At the DFT-LDA level, CoCaOS [Cmc2_1] (remark: doubtful: it includes the strain energy of another functional's geometry) shows a formation energy of -1.7 eV per atom.

At the hybrid DFT (HSE06) level, HfBaP2O8 [P-3m1] (-1.5% biaxial strain in the (0001) plane) shows a theoretical band gap of 6.3 eV.

According to PET-OMat-S (machine-learned potential), GaCoMn [I4mm] has an elastic constant C44 of 83.04 GPa and a Poisson's ratio (Hill average) of 0.326.

According to DFT (r2SCAN), InCu2Rh [I-4m2] has a resistivity times mean free path, ρλ (in the basal plane) of 14.11 10⁻¹⁶ Ω m² and a resistivity times mean free path, ρλ (along c) of 6.872 10⁻¹⁶ Ω m².

According to HISS+SOC, Cu2Pt2AsPS4 [Cm] (at 8 GPa) has a theoretical band gap of 1.1 eV.

As measured, CuScO2 (P63/mmc) has a volume of 12.78 Å³/atom (200 K, diffraction). At the rigid-ion Morse (force field) level, hexagonal delafossite CuScO2 shows a volume of 13 Å³ per atom.

At the DFT (r2SCAN) level, ZnHgSeS [Cc] (+2.4% uniaxial strain along [010]) shows a lowest optical phonon at the zone centre (negative if imaginary) of 32.53 cm⁻¹.

At the PBE0 level, InSbTe3 [P2_1/m] shows a theoretical band gap of 1.3 eV.

At the DFT (PBEsol) level, InHfTaC [P-3m1] (on the lattice of TaNbInC) shows a density of states within about 0.2 eV of the Fermi level of 0.284 states/eV per atom.

According to PBEsol+SOC, IrRu5CrTi [Amm2] has a density of states within about 0.4 eV of the Fermi level of 1.052 states/eV per atom.

According to r²SCAN+D3(BJ), Be2Cd4STe5 [P3m1] has a mean electron effective mass of 0.17 electron masses.

According to DFT (PBEsol), Nb2SrKO6 [P4/mmm] has a resistivity at 300 K of 12 μΩ cm.